First-principles data

TiSSe, sheet, on the lattice of HfSSe by PET-OMat-S (machine-learned potential) (remark: without LO-TO splitting) → highest phonon wavenumber at q = 0 (without LO–TO splitting) 300 cm-1
Pt4SSe4Te3 in P3m1 by PBE (remark: doubtful: it includes the strain energy of another functional's geometry) → formation enthalpy -0.29 eV per atom
GeSi7 in Pmm2 by GFN1-xTB (tight binding) → V/N 22.3 Å3/atom
Mg4H2O5 in P-3m1 by PBE+D3(BJ) → V/N 8.6 Å3/atom
Ga2AlNP2 in Imm2, at 10 GPa by r2SCAN+rVV10 → calculated bandgap 0.81 eV
ZrS2, sheet by GFN1-xTB (tight binding) (remark: without LO-TO splitting) → highest phonon wavenumber at q = 0 (without LO–TO splitting) 283 cm-1
gamma-ZrH in P42/mmc, at 6 GPa by PBE → V/N 12.5 Å3/atom; vs measured: ZrH (P42/mmc) at ambient pressure: volume 13.01 Å³/atom (diffraction)
Hf2SnGeO8 in Cmmm, +1% biaxial strain in the (001) plane, other dimensions held by PBEsol → conduction-band effective mass 0.33 m0
ZnCdTe2 in P3m1, -2.25% uniaxial strain along [11-20] by PBE → V/N 32.5 Å3/atom
WNbSi2 in Pmc21 by SevenNet-0 (machine-learned potential) → lowest Γ-point phonon frequency excluding acoustic modes (imaginary reported as negative) 76.43 cm-1
Co2Pd in P-3m1, -3% biaxial strain in the (0001) plane by MEAM (force field) → V/N 12.0 Å3/atom
Fe2SSe in P21/m by LDA → electronic density of states near the Fermi level (within about 0.4 eV) 0.850 states/eV per atom, max. atomic spin moment ms 2.336 μB
FeCo2Pd in P-6m2 by PBEsol → formation enthalpy 0.12 eV per atom
YbSnWO6 in P4mm by PBE → V/N 13.8 Å3/atom
MgCd3Zn2S6 in P3m1 by PET-OMat-S (machine-learned potential) → Hill shear modulus 21.16 GPa, modulus of elasticity (Hill average) 56.48 GPa, C11 84.20 GPa, C12 44.02 GPa, C13 38.43 GPa, C33 104.1 GPa
Cs3BrI2 in C2/m, +2% biaxial strain in the (010) plane by PBEsol → maximum first-shell bond length around bromine 3.934 Å, relative change in the (010) interplanar spacing -1.444 %
K2FeCoSe4 in C2, -1.2% biaxial strain in the (001) plane by PBE → V/N 26.9 Å3/atom
WAs in P63mc by WC → formation enthalpy 0.43 eV per atom
molybdenum ditelluride, sheet, +1.6% uniaxial strain in its plane, at right angles to a shortest lattice vector, other dimensions held by r²SCAN → lowest Γ-point phonon frequency excluding acoustic modes (imaginary reported as negative) 116.4 cm-1
Sn2GePb in P-4m2 by PBEsol (remark: doubtful) → average Fermi velocity 6.159 10⁵ m/s
Pt3NiGeSi3 in Pm by PBE → electronic density of states near the Fermi level (within about 0.2 eV) 0.279 states/eV per atom
GdRu2 in Fd-3m, on the lattice of GdFe2 by PBEsol → mean nearest-neighbour (NN) spacing 2.664 Å, average distance from the Ru site to its 6 nearest neighbors 2.519 Å
wurtzite aluminum antimonide by PBE → directionally averaged hole effective mass (harmonic mean) 0.195 m0, Hill shear modulus 28.18 GPa, modulus of elasticity (Hill average) 71.05 GPa, C11 91.00 GPa, C12 33.14 GPa; vs measured: AlSb (F-43m): hole mass 0.4 m_e, shear modulus 31.9 GPa; AlSb (zincblende, F-43m): Young's modulus 79.4 GPa (isotropic polycrystal average)
CdHgSe2 in Pmn21 by r²SCAN → V/N 29.3 Å3/atom